{"formula": "NiB", "sg": "Cmcm", "case": "+3% shear strain between [010] and [100]", "xc": "DFT-PBEsol", "remark": "without LO-TO splitting", "highest zone-center phonon frequency [cm-1]": 789}
{"formula": "CaMgAu2Ga", "sg": "F222, orthorhombic", "xc": "optB88-vdW", "volume [Å³/atom]": 21.6}
{"formula": "beryllium monoxide", "sg": "P4_2/mnm, tetragonal", "case": "+2.4% biaxial strain parallel to (100)", "xc": "RS-DDH", "theoretical band gap [eV]": 10.20, "lab value": "unstrained BeO (wurtzite, P63mc): band gap 10.6 eV"}
{"formula": "CaTeO4", "sg": "P2/c", "xc": "DFT-PBEsol", "transverse speed of sound in a polycrystal [km/s]": 3.147, "elastic Debye temperature [K]": 443.4}